Formula & Space group & System & Method & Remark & Result & experiment \\
\hline
InGaAl2P4 (indium gallium aluminum phosphide) & R3m & +0.75% uniaxial strain parallel to [0001] & DFT (PBEsol) & - & conduction-band effective mass 0.35 m0 & - \\
Sb2O3 & Fd-3m & biaxially strained by +0.5% in the (001) plane & rev-vdW-DF2 & doubtful & harmonic mean of the directional hole effective masses 2.178 m0 & - \\
Al2AsSb & R3m & biaxially strained by +1.5% in the (0001) plane & DFT-LDA & without LO-TO splitting & highest optical phonon frequency at Γ 355 1/cm & - \\
γ-CuTi-type TiAg & - & +1.5% uniaxial strain parallel to [100] & EAM (force field) & - & wavenumber of the lowest-lying optical phonon at the Brillouin zone centre (negative if imaginary) 85.97 1/cm & - \\
TaNbC2 (tantalum niobium carbide) & P-6m2 & - & DFT (PBE) & - & DOS near EF (about ±0.2 eV) 0.450 states/eV per atom; Fermi-surface average of vF 5.915 10⁵ m/s & - \\
NaBiO3 (sodium bismuth oxide) & R3c & Cc input geometry & r2SCAN meta-GGA & - & volumetric mass density 7.064 g cm⁻³; average nearest-neighbor distance 2.129 Å; a 5.673 Å; minimum distance from Bi to any other atom 2.088 Å & NaBiO3 (R-3): density 6.5 g/cm³ (given as relative density) \\
GeSi3 & R3m & - & PET-OMat-S (machine-learned potential) & without LO-TO splitting & highest optical phonon frequency at Γ 485 1/cm & Si0.75Ge0.25 (diamond-type random alloy, Fd-3m): highest zone-centre phonon 502 cm⁻¹ (film, 300 K, Raman scattering) \\
ZnSiN2 & R-3m & sheared by +5.4% between the [0001] and [11-20] axes & SevenNet-0 (machine-learned potential) & - & E_strain -0.628 meV atom⁻¹; shear stress τ -0.167 GPa & - \\
VNbC2 (vanadium niobium carbide) & Fd-3m & - & r2SCAN meta-GGA & - & volumetric mass density 6.886 g cm⁻³; average nearest-neighbor distance 2.142 Å; a 8.652 Å & - \\
Mn-Ni compound MnNi & R-3m & - & DFT (PBEsol) & doubtful & formation energy per atom 0.06 eV per atom & - \\
Sn5Ge3C4 & P3m1 & - & MACE-MPA-0 (machine-learned potential) & - & G_VRH 11.91 GPa; Hill-averaged Young's modulus 33.69 GPa; elastic constant C11 108.7 GPa; elastic constant C12 62.06 GPa; elastic constant C13 44.31 GPa; elastic constant C33 83.13 GPa & - \\
InGaN2 & P3m1 & -1.5% uniaxial strain along [1-100] & PET-MAD-S 1.6 (machine-learned potential) & - & atomic volume 13.3 Å^3/atom & - \\